DFT results

r2SCANh gives Li2Cu2TiS4 (Cm) (2 + 2 superlattice) a theoretical energy gap of 2.4 eV.
HSE06@PBE gives a sheet of CdCl2 (two layers, parallel, Cl over Cl) a theoretical energy gap of 5.2 eV.
LDA predicts that HfMoCN (P3m1) (3 + 3 superlattice) has a theoretical energy gap of 0.0 eV.
PBE gives ordered Cs0.25K0.75Cd0.5Hg0.5Sb (Pm) (1 + 1 superlattice) a theoretical energy gap of 0.0 eV.
HSE03 gives ordered Si2Sn0.5Ge0.5C (Pm) (2 + 2 superlattice) a theoretical energy gap of 0.6 eV.
PBE predicts that YIrMg (Imma) has a theoretical energy gap of 0.0 eV.
PBE gives CuInO2 (P3m1) a theoretical energy gap of 0.0 eV.
HSE06 gives a two-dimensional structure of SnS2 (two layers, turned 180°, S over a deeper S) a theoretical energy gap of 2.3 eV.
PBEsol gives alpha-Fe a theoretical energy gap of 0.0 eV. In the lab, it shows a band gap of 0 eV (a metal, no gap).
PBE0@PBE gives ordered ZnS0.75Se0.25 (Cm) a theoretical energy gap of 3.6 eV.
r2SCAN gives a two-dimensional structure of PtO2 (two layers, turned 180°, O over a deeper O) a theoretical energy gap of 1.8 eV.
PBEsol predicts that ordered Sn0.5Ge0.5O2 (Cmmm) (1 + 1 superlattice) (remark: doubtful) has a theoretical energy gap of 1.0 eV.
WC gives ordered Zn0.5Cd0.5Se0.5Te0.5 (Pmm2) (1 + 1 superlattice) a theoretical energy gap of 0.5 eV.
LDA predicts that ordered SnS0.25Se0.75 (Pm) has a theoretical energy gap of 0.5 eV. When SnS0.25Se0.75 (alloy, Pnma) is measured, the band gap is 0.94 eV (300 K).
PBEsol+D3 predicts that GaN (P6_3/mmc) has a theoretical energy gap of 1.1 eV. Experimentally, GaN (cubic) has a band gap of 3.28 eV (direct, extrapolated to 0 K).
vdW-DF-cx gives ThPSe (P4/nmm) a theoretical energy gap of 0.0 eV.
r2SCAN gives WSiGe (P4/mmm) (1 + 1 superlattice) a theoretical energy gap of 0.0 eV.
PBE0@PBE predicts that SnGeSeS (Cm) (2 + 2 superlattice) (remark: doubtful: the step to a band edge, which was taken from another method's bands, may not hold here) has a theoretical energy gap of 1.0 eV.
GW (G0W0 from PBE) predicts that ordered In0.5Ga0.5S (Pmn2_1) has a theoretical energy gap of 2.0 eV.
rev-vdW-DF2 gives PdBrCl (P2/c) (2 + 2 superlattice) a theoretical energy gap of 0.4 eV.
PBEsol predicts that ordered Ta0.5Nb0.5C (P-6m2) has a theoretical energy gap of 0.0 eV.
GW (G0W0 from PBE) predicts that ordered In0.25Ga0.25Al0.5As0.75Sb0.25 (P1) (1 + 1 superlattice) has a theoretical energy gap of 1.2 eV.
r2SCAN predicts that WSeS (P-6m2) (4 + 4 superlattice) has a theoretical energy gap of 0.7 eV. In the lab, WSeS (P3m1) shows an optical gap of 1.84 eV (film, 1 layer, photoluminescence band centre).
PBE gives ordered RuCoZnSi0.5Ge0.5 (P-4m2) (2 + 2 superlattice) a theoretical energy gap of 0.0 eV.
PBEsol predicts that CoCuP4 (P-1) has a theoretical energy gap of 0.0 eV.
SCAN gives BaPbSn2O6 (P4/mmm) a theoretical energy gap of 1.8 eV.
HSE06 gives ordered W0.5Mo0.5SeTe (P3m1) a theoretical energy gap of 1.1 eV.
r2SCAN gives ordered Al0.5Ga0.5Sb0.25As0.75 (P3m1) (4 + 4 superlattice) (remark: doubtful: the gap is so narrow that the bands may be crossed or inverted) a theoretical energy gap of 0.1 eV.
PBE predicts that a two-dimensional structure of PtTe2 (two layers, turned 180°, Te over Te) has a theoretical energy gap of 0.3 eV.
PBE gives ordered Sn0.5Ge0.5Te (R3m) (1 + 1 superlattice) a theoretical energy gap of 0.3 eV.
HSE06 gives a two-dimensional structure of MoSSe (two layers, parallel, Se over S) a theoretical energy gap of 1.5 eV.
PBEsol predicts that ordered Al0.5In0.25Ga0.25P0.5As0.5 (R3m) (1 + 1 superlattice) has a theoretical energy gap of 0.8 eV.